First-principles data

When the cobalt indium nitride Co3InN (#221) is calculated with DFT (r2SCAN), the magnetic moment is 0.7 μB/atom.
We ran hybrid DFT (HSE06) on the hafnium tantalum nickel silicide HfTaNi4Si4 (#65) (at 20 GPa) and found that its computed band gap is 0.0 eV.
When ordered PtNiGe0.5Si0.5 (#99) is calculated with WC, the density of states within about 0.2 eV of the Fermi level is 0.138 states/eV per atom.
When rock-salt MgSe (#225) (at 6 GPa) is calculated with DFT-PBEsol, the mean lattice thermal conductivity at 300 K is 20.09 W/(m K) and the mean lattice thermal conductivity at 300 K with a single isotope of each element is 21.18 W/(m K).
When ordered Sc0.5Al0.5N (#156) (-1.5% uniaxial strain along [11-20]) is calculated with GW (G0W0 from r2SCAN), the computed smallest direct gap is 4.636 eV.
When Si2N2O (Cmc21) (+1.6% biaxial strain in the (100) plane) is calculated with r2SCAN+D3(BJ)-ATM, the energy relative to the unstrained cell is 5.552 meV/atom and the mean in-plane stress, positive in tension is 4.715 GPa.
When the barium zinc oxide BaZnO2 (#166) is calculated with hybrid DFT (HSE06), the volume is 22 Å³/atom. When BaZnO2 (P3121) is measured, the volume is 16.84 Å³/atom (diffraction).
When the silver indium tin selenide AgInSnSe4 (#82) is calculated with DFT (LDA), the computed band gap is 0.4 eV. Measurements on AgInSnSe4 (tetragonal) find a band gap of 0.94 eV.
When the scandium arsenide Sc2As (#189) is calculated with optB88-vdW, the formation energy is -1.0 eV/atom.
When SiC (#156) (-3% uniaxial strain along [11-20]) is calculated with DFT-PBEsol, the energy relative to the unstrained cell is 14.28 meV/atom and the uniaxial stress, positive in tension is -15.05 GPa.
We ran DFT-PBEsol on the Mg-Pt-Cu-Tl compound MgPtCuTl (#216) (remark: without LO-TO splitting) and found that its highest zone-center phonon is 238 cm-1.
We ran MS2 on the Cu-Ag compound CuAg (#187) (on the lattice of PdAg) and found that its density of states within about 0.2 eV of the Fermi level is 0.324 states/eV per atom and its mean Fermi velocity is 11.11 10⁵ m/s.